First-principles data

Within PBEsol+D3, SrLiTeF (P4/nmm) is found to have a calculated smallest direct gap of 2.565 eV. Within PBEsol, AlSiGe2C3N (Pm) is found to have a calculated smallest direct gap of 2.961 eV. Within HSEsol, chalcopyrite CdSnP2 (I-42d) (+1.5% biaxial strain in the (001) plane) is found to have a calculated smallest direct gap of 0.963 eV. Experimentally, unstrained CdSnP2 (I-42d) has a band gap of 1.17 eV. Within PBE0, rhombohedral CuSiBiS (R3m) is found to have a calculated smallest direct gap of 1.814 eV and a median energy of the optical transitions of 4.579 eV. NaCu2SbS4 (I-42m) (on the lattice of AgCu2SbS4) was studied in SCAN0, where its calculated smallest direct gap equals 2.072 eV. Within HSE06, Pb2Sc2O5 (P4/mmm) (on the lattice of Ba2Sc2O5) is found to have a calculated smallest direct gap of 1.833 eV and a hole mass (harmonic mean over directions) of 0.787 m_e. Within HSE06, tetragonal Rb₃TcO₄ (I4̄2m) (-1% axial strain in the [100] direction) is found to have a calculated smallest direct gap of 2.601 eV, an energy relative to the unstrained cell of 0.329 meV/atom and a uniaxial stress, positive in tension of -0.443 GPa. Within GLLB-SC, triclinic Al₃GaP₄S₁₂Se₄ (P1) (-0.5% isotropic strain within the (001) plane) is found to have a calculated smallest direct gap of 3.715 eV.